Calculated properties

compound & space group & system & functional & remark & result & lab value \\
\hline
bare Mo(110) & - & band of the Al-C stretch of CH3 bonded to Al (one mode per cell) at the reacting site after the step AlMe3 → AlMe2* + Me*, 1.1 nm² cell & rev-vdW-DF2 & the product may have lower forms & mean bond distance of the stretching bonds 1.973 Å & - \\
a-In–Ga–Zn–O with cation ratio In:Ga:Zn = 2:3:1 & - & O atom (of a hydroxyl; neighbours In at 2.20 Å (which has 6 O), In at 2.22 Å (6 O); H at 0.974 Å; 0.97 Å from the defect) at interstitial H (charge +1; as a hydroxyl; nearest metals Ga at 2.6 Å, In at 2.7 Å, In at 2.7 Å, Zn at 3.2 Å and Ga at 3.2 Å) & HSE06 ΔSCF on r2SCAN geometries & a learned potential made the glass; includes a lasting rearrangement of the glass; without the cell's charged background, about 0.2 eV higher per unit of positive charge & O 1s XPS binding energy shift vs. the mean over O atoms in the defect-free film 0.94 eV & - \\
α-cristobalite SiO2(101) slab bearing 4.9 single silanols (≡Si-OH) per square nanometer of surface & - & band of the symmetric N-C stretch of CH3 bonded to N (2 modes per cell) at the reacting site before the step O-Hf(C5H5)(NMe2)2* → O-HfH(C5H5)(NMe2)* + MeN=CH2 (earlier: HfCp(NMe2)3 binds at O-H and loses NMe2 as HNMe2), cell area 1.6 nm² & r2SCAN+rVV10 & - & mean bond distance of the stretching bonds 1.458 Å; axial component of the bond's Cartesian interatomic force constant 19.3 eV/Å²; share of the assigned vibration in the band 76 % & - \\
reaction Cu(hfac)(cod)* → Cu(hfac)* + cod* on Al-terminated θ-CuAl2(001) precovered with 3.8 C2H5 per nm² & - & 1.83 nm² cell, cod: 1,5-cyclooctadiene, hfac: hexafluoroacetylacetonate & harmonic transition-state theory on RPBE//rev-vdW-DF2 & the surface itself rearranges; the layer rearranges into a higher form than its reference, and a lower one may exist; may be too fast, as any rise to the separated fragments isn't counted; further bonds break past the saddle & log10 γ (reaction probability per gas-phase collision with the surface, no blocking by the layer, 300 °C) -21.5 & - \\
gaseous Cu(acac)(C2Me2) & - & name: (acetylacetonato)(2-butyne)copper & G0W0@ωB97X-D3(BJ)//ωB97X-D3(BJ) & not checked against measurements & BE of occupied level 13 (levels counted from the highest, degeneracies grouped) 13.4 eV; BE of occupied level 14 (levels counted from the highest, degeneracies grouped) 14.0 eV; BE of occupied level 15 (levels counted from the highest, degeneracies grouped) 14.1 eV; BE of occupied level 16 (levels counted from the highest, degeneracies grouped) 14.8 eV; BE of occupied level 17 (levels counted from the highest, degeneracies grouped) 15.1 eV; BE of occupied level 18 (levels counted from the highest, degeneracies grouped) 15.1 eV & - \\
amorphous Si2N2O terminated with 1.7 NH2, 3.4 OH and 3.4 NH per nm² & - & O atom (in O2; bonded to O; accepting an H bond from N) of reacted O3 (split into O2 (on Si) and H2NO (with NH2 from the slab, with no bond to the surface)), at a coverage of 0.85/nm² & r2SCAN ΔSCF on r2SCAN+rVV10 geometries & not checked against measurements; one small patch, and a learned potential made the glass; the surface is metastable, as it has a lower form; other products may be lower; less sure, as electrons probably drifted into a level that the hole pulls down & O 1s binding energy shift referenced to O bonded to 2 O in the free O3 molecule -10.28 eV; screening (final-state) part of the O 1s binding-energy shift vs. O bonded to 2 O in O3(g) -3.19 eV & - \\
oxygen vacancy with incorporated sulfur near the interface between amorphous SiO2 and the amorphous InGaZnO4 beneath it & - & 0.3 Å from interface 1 on the amorphous SiO2 side & DFT (r2SCAN) & one site in one model; a nearby site is lower; a lower state of another sort isn't counted; not checked against measurements & energy required to remove the S atom to a free atom, with the Fermi level at midgap of amorphous InGaZnO4 2.52 eV; E_b(S) at E_F = E_C of a-InGaZnO4 (vs. free S atom, E_b > 0 means bound) 4.03 eV & - \\
gas-phase ligand-exchange reaction YCl3 + SiH2I2 → YCl2I + SiH2ClI & - & - & r2SCAN-D4//ωB97X-D3(BJ) & not checked against measurements & singlet TS enthalpy relative to isolated reactants (T = 298 K) 7.3 kJ/mol & - \\
oxygen vacancy near the a-HfO2/a-SiO2 interface (model 2) & - & 1.8 Å into the amorphous HfO2 from interface 1, total charge 0, reaction: among the atoms of the O vacancy + H2, a step that breaks Hf-O, Hf-O, Hf-H, Hf-H, Hf-O and Hf-O and forms Hf-H, Hf-H, Hf-O and Hf-H & r2SCAN + harmonic transition-state theory & one path at one site in one model; a more direct path may be much lower; only H's modes are counted, with one too many at the saddle; no tunnelling; not checked against measurements & hydrogen-to-deuterium isotope effect on the forward reaction rate at 125 °C 1.4; hydrogen-to-deuterium isotope effect on the forward reaction rate at 400 °C 1.1; KIE (k_H/k_D) of the reverse reaction at 125 °C 1.1; KIE (k_H/k_D) of the reverse reaction at 400 °C 1.0 & - \\
HfZrO4 (HZO) & Pc & Hf-site Pt, polar orthorhombic phase, Hf and Zr in alternate (001) planes, charge -1, spin 1/2, about C1 symmetry, nucleus: Zr with 7 O at 2.03 to 2.28 Å, 3.22 Å from the atom with the most spin & hybrid DFT (HSE06) & hardly checked against measurements for such a metal; the isotropic part lacks core polarization & anisotropic component (A∥ − A_iso)/2 of the ⁹¹Zr hyperfine tensor 0.18 MHz & - \\
CoAl (cobalt aluminide) & Pm-3m & P = 8 GPa, hydrostatic and constant & DFT (r2SCAN) & - & cell length a 2.785 Å & CoAl (Pm-3m) at ambient pressure: a = 2.86 Å \\
InP (indium phosphide) & - & P-site S complexed with In-site Be, charge 0, C3v symmetry, local vibrational mode: the 4th highest of 6, in a phonon gap & DFT (r2SCAN) & its lab check passed, but had no case like this & ω_harm 239 cm-1 & - \\
a-In–Ga–Zn–O with cation ratio In:Ga:Zn = 3:2:1 & - & O atom (bonded to 2 In and 2 Ga at 1.84 to 2.23 Å), melt-quench model no. 6, without defects & LAK on r2SCAN geometries & such values missed their lab check; a learned potential made the glass & C_Q (e²qQ/h) of ¹⁷O 2.11 MHz & - \\
O atom on the mixed Ni/Si-terminated NiSi(111) surface bearing 8.6 CO/nm² & - & surface cell area 1.16 nm² & r2SCAN+rVV10//rev-vdW-DF2 & the same calculation in rev-vdW-DF2 missed its lab check on clean surfaces; the surface itself rearranges; the layer rearranges into a higher form than its reference, and a lower one may exist & E_form using H2O gas and H2 gas as references -1.25 eV; shift in adsorption energy vs. the clean surface (positive if weaker) 0.16 eV & - \\
the aqueous oxidation of the Si-H bond of SiH(GeH3)2-H (a cluster model of SiGe) by H2O2 with HCl & - & 3 further explicit waters, etchant at 1 mol/L, its parts already together, one-step oxidation & PBE0-D3(BJ)/SMD//B3LYP-D4 & this method missed its lab check; the change with temperature is unreliable & log10 of the reaction rate per bond in 1/s from the Eyring equation at 80 °C with the preassociated etchant complex at 1 M -6.1 & - \\
cubic dysprosium oxide & - & O-site Se, optimal growth conditions for doping, Se at 0 eV and O at -2.11 eV on a chemical-potential scale where the pure elements are 0 & r2SCAN with HSE06 band edges & an unsure finite-size correction; the guest's 4f shell is frozen; not checked against measurements & ΔE_f(q = +6) with the Fermi energy at the VBM -4.37 eV; ΔE_f(q = +5) with the Fermi energy at the VBM -3.55 eV; ΔE_f(q = +4) with the Fermi energy at the VBM -3.38 eV & - \\
IrSi & Pnma & free-standing 1.07 nm diameter [001] nanowire, 40 atoms per repeat, as Ir20Si20 & DFT (r2SCAN) & - & Fermi-level DOS per atom 0.416 states/(eV atom) & - \\
NiAl (nickel monoaluminide) & Pm-3m & vacancy-mediated Bi diffusion, substitutional on the Al site, paired with V_Al & PBEsol on r2SCAN geometries & not checked against measurements; in the lowest pair an atom of Ni has filled the Al vacancy and left its own site empty & vacancy–solute binding energy, positive for attraction 0.94 eV & - \\
the reaction Co(iPr-amd)2* → Co(CH3CH(CH3)NC(CH2)NCH(CH3)CH3)(iPr-amd)* + H* on Si-terminated CoSi2(111) precovered with 2.0 N(CH3)2 per nm² & - & 1.49 nm² cell, iPr-amd: N,N'-diisopropylacetamidinate & r2SCAN+rVV10//rev-vdW-DF2 & the same calculation in rev-vdW-DF2 missed its lab check on clean surfaces' barriers; may be bound too weakly, as this method favours another spin & activation barrier relative to the adsorbed reactant 1.10 eV; transition-state energy relative to the gas-phase reactant 0.12 eV & - \\
InGaZnO4 (amorphous, quench rate = 3 K/ps) & - & Ga atom (bonded to 4 O; 3.61 Å from the defect) at interstitial H (charge -1; as H on metal; nearest metals Ga at 1.8 Å, In at 1.9 Å, Ga at 2.6 Å, In at 2.8 Å and Zn at 3.5 Å) & DFT (r2SCAN) & not checked against measurements; a learned potential made the glass; usually not the lowest form at this charge; includes a lasting rearrangement of the glass; without the cell's charged background, about 0.2 eV higher per unit of positive charge; with the core hole its sign may differ & Ga 1s binding energy shift in the initial-state approximation, relative to the Ga mean in the pristine film 0.15 eV; Ga 1s BE shift (initial state only, same atom, defective minus pristine) -0.10 eV & - \\
MgO (magnesium oxide) & - & O vacancy defect, N↑ − N↓ equivalent to 0 μB at q = +2 and 1 μB at q = +1 & hybrid DFT (HSE06) & such values missed their lab check & structural relaxation energy of the q = +2 state from the atomic positions of the q = +1 state 1.22 eV; electron–phonon coupling strength (Huang–Rhys factor) in charge state +2, from the geometry of charge state +1 18; effective mode energy in charge state +2, one-dimensional +2/+1 configuration coordinate 58 meV; structural relaxation energy of the q = +1 state from the atomic positions of the q = +2 state 1.25 eV; electron–phonon coupling strength (Huang–Rhys factor) in charge state +1, from the geometry of charge state +2 19; effective mode energy in charge state +1, one-dimensional +2/+1 configuration coordinate 60 meV & - \\
pristine (111) facet of Au & - & ordered monolayer of the sulfonic acid C8H18O3S (R-SO3H → RSO3* + ½ H2, R = octyl), molecular coverage 3.43 nm⁻², 1 per periodic cell & rev-vdW-DF2 & without the herringbone reconstruction & number of tail bonds in the gauche conformation 0 per cell; mean molecule–substrate bond count 2 per molecule; mean bond length between adsorbate O and surface Au 2.29 Å & - \\
a-In–Ga–Zn–O with cation ratio In:Ga:Zn = 2:1:3 & - & O atom (bonded to 2 In and 1 Zn; to 3 In and 1 Zn without the defect; 3.57 Å from the defect) at an O vacancy (charge 0; the missing O was bonded to 2 In and 1 Zn; nearest metals Zn at 1.3 Å, In at 2.1 Å, In at 2.2 Å, Ga at 2.9 Å and Ga at 3.0 Å) & DFT (r2SCAN) & such values missed their lab check; a learned potential made the glass & C_Q (e²qQ/h) of ¹⁷O 4.46 MHz; η_Q 0.18 & - \\
bare Cu2O(111) & - & surface Cu atom (bonded to O; 3.0 Å below the adsorbate-free surface's top heavy atom; one of 3 alike) beside reacted GaEt3 (split into C4H10Ga (on O) and C2H5CuO (with CuO from the slab, with no bond to the surface)), coverage 0.81 per nm² & r2SCAN on r2SCAN+rVV10 geometries & another termination may be more stable; the surface is metastable, as it has a lower form; includes a rearrangement of the slab; other products may be lower & initial-state Bader charge of Cu (no core hole) 0.24 e; Bader atomic charge q(Cu) in the core-hole final state, hole charge counted 0.77 e; max–min spread in initial-state Cu 2p3/2 chemical shifts among like atoms 0.19 eV & - \\
atomic F adsorbed on Si-terminated NbSi2(10-12) precovered with 16.3 F per nm² & - & 1.53 nm² cell & rev-vdW-DF2 & the surface itself rearranges; the layer rearranges into a higher form than its reference, and a lower one may exist; the layer has a lower arrangement that the search missed; may include a further rebuilding of the surface & net charge of the adsorbed species by Bader analysis -0.82 e; work-function difference between the surface with and without the adsorbate 0.00 eV; ω_max of the adsorbate (harmonic) 677 cm-1 & - \\
distorted form of the adsorbate-free c-TaN(100) surface & - & surface Ta atom (bonded to 5 N, and to F of the adsorbate; 0.7 Å below the adsorbate-free surface's top heavy atom) beside intact adsorbed hexafluorobutadiene, at a coverage of 0.65/nm² & RPBE ΔSCF on r2SCAN+rVV10 geometries & its lab check passed, but had no case like this; the thin slab distorts; the surface is metastable, as it has a lower form; the slab is probably too thin, so it may be 0.4 eV off; its calibration, in a metal, may not carry over; at best metastable, as a reacted form is lower & BE(Ta 4f7/2) relative to the Fermi edge with single-line experimental calibration 23.91 eV & - \\
aqueous oxidation of the Si-Si bond of SiF-Si across the dimer of a nine-atom cage cut from Si(100) and capped with H (a cluster model of silicon) by HO2⁻ & - & microsolvated by 3 additional H2O, c(etchant) = 1 mol/L, oxidation in multiple steps & PBE0-D3(BJ)/SMD//B3LYP-D4 & this method missed its lab check; the change with temperature is unreliable; rough, as its top isn't a saddle & lg(k/s⁻¹) per bond from Eyring theory at 80 °C and c(etchant) = 1 mol/L 6.9 & - \\
hydroxylated α-Al2O3(0001), with 15.3 bridging OH per nm² & - & Si atom (in a molecule with no bond to the surface; bonded to N and 3 C; one of 2 alike) of intact adsorbed SiMe3(NHSiMe3), coverage 0.73 per nm² & PBEsol ΔSCF on r2SCAN+rVV10 geometries & its lab check passed, but had no case like this & Si 2p3/2 binding energy (referenced to the vacuum level of the adsorbate-free surface, calibrated to one measured line) 104.89 eV & - \\
bare Ge(100) showing the p(2×2) buckled-dimer structure & - & reaction AlCl3 → AlCl2* + Cl* (dissociative adsorption), 1.28 nm² surface cell & r2SCAN+rVV10 & this method missed its lab check on barriers; the saddle may be that of another motion & E_a (relative to the adsorbed state) 0.55 eV; apparent activation energy (TS relative to the separated reactants) -1.23 eV; reverse reaction barrier 0.04 eV; effective energy barrier (largest climb from any state to any later state on the path) 0.55 eV & - \\
(110) face of zinc-blende ZnS covered with one H2S per outermost zinc atom, with one in three molecules dissociated into SH and H & - & band of the less bonded S-H stretch of hydrogen-bonded SH2 bonded to Zn (one mode per cell) at the reacting site before the step S-H* + SiMe3(NMe2) → S-SiMe3* + HNMe2, cell area 1.2 nm² & r2SCAN+rVV10 & - & mean bond distance of the stretching bonds 1.362 Å; axial component of the bond's Cartesian interatomic force constant 21.3 eV/Å²; hydrogen-bonded H···S separation 2.56 Å & - \\
TiAlN2 & I41/amd & He trapped at a vacancy of Ti & RPBE on rescaled r2SCAN geometries & not checked against measurements; the lone vacancy reconstructs, with one Al atom moved from its own site to a site of Ti & log₁₀ c_v for 50% He trapping at 100 °C (c_v in vacancies per host atom) -51.5; log₁₀ c_v for 50% He trapping at 400 °C (c_v in vacancies per host atom) -28.6; log₁₀ c_v for 50% He trapping at 800 °C (c_v in vacancies per host atom) -18.0 & - \\
gaseous Co(C2Me2)(CO)2(NO) & - & name: (2-butyne)dicarbonyl(nitrosyl)cobalt & ωB97X-D3(BJ) & - & shortest center-to-ligand Co-C distance 1.829 Å; longest Co(center)–C(ligand) distance 2.191 Å; cobalt–nitrogen distance 1.712 Å; angle between two Co–C bonds 102 deg; smallest C-Co-C2Me2 angle 105 degrees; largest C-Co-C2Me2 angle 106 degrees & - \\